Simulation summary

compound & space group & case & functional & V/N [Å³ per atom] & experiment \\
\hline
Ba2HfO6Pb & P4/mmm & - & PBEsol+U & 15.0 & - \\
CNbSiSn & Pmm2 & - & PET-OMat-S (machine-learned potential) & 17.3 & - \\
CdGa4O8Zn & C2/m & (001) biaxial strain, ε = +1% & GFN1-xTB (tight binding) & 11.6 & - \\
BiC2V & P63mc & (0001) biaxial strain, ε = -1.2% & LDA & 16.3 & - \\
chromia (Cr2O3) & R-3c & (0001) biaxial strain, ε = -1% & PBEsol & 9.3 & unstrained Cr2O3 (R-3c): volume = 9.64 Å³/atom (diffraction) \\
AlGaN2 & P3m1 & - & SevenNet-l3i5+D3(BJ) (machine-learned potential) & 10.9 & - \\
Hg2O4Ti & I4/mmm & - & PBE & 13.1 & - \\
Nb2ReTi & P2/m & (001) biaxial strain, ε = +1.2% & PET-OMAD-S (machine-learned potential) & 16.4 & - \\
AsGa4P2Sb & Pmm2 & (100) biaxial strain, ε = +1% & GFN1-xTB (tight binding) & 24.6 & - \\
N2TiZr & Pmmn & - & PBE & 10.9 & - \\
GeSi11C2 & R3m & +2.4% biaxial strain in the (0001) plane & PET-OMat-S (machine-learned potential) & 18.3 & - \\
RuCoGa2 & P4/mmm & - & PET-OMat-S (machine-learned potential) & 13.0 & - \\
Al7Cu4Ga & R3m & - & PBEsol & 15.7 & - \\
Ge3Si5Ti8 & Pm & uniaxial strain ε = +1% along [010] & PBEsol & 15.4 & - \\
zincblende zinc sulfide & - & - & PET-MAD-S 1.6 (machine-learned potential) & 19.6 & volume = 20.51 Å³/atom (diffraction) \\
C4Hf3Ta & Pm-3m & - & r2SCAN & 12.0 & - \\
vanadium nitride (VN) & P63/mmc & (0001) biaxial strain, ε = +1% & PBE & 8.7 & unstrained VN (Fm-3m): volume = 8.77 Å³/atom (diffraction) \\
HfO8TiZr2 & I-42m & uniaxial strain ε = -0.8% along [001] & PET-MAD-S 1.6 (machine-learned potential) & 10.9 & - \\
AsNa3Se4 & P-421c & (001) biaxial strain, ε = +2.25% & PET-OMat-S (machine-learned potential) & 26.6 & - \\
CuMg3O4 & Pm-3m & - & CHGNet 0.3.0 (machine-learned potential) & 9.6 & - \\
Y2OSe2 & Pnma & - & PBEsol & 21.3 & - \\
Ge2Sc2Te5 & P-3m1 & - & LDA & 27.1 & - \\
HfS4Sn & Cmmm & - & PBEsol & 22.5 & - \\
MoSi8W3 & C2/m & uniaxial strain ε = +1.5% along [010] & PBEsol & 13.5 & - \\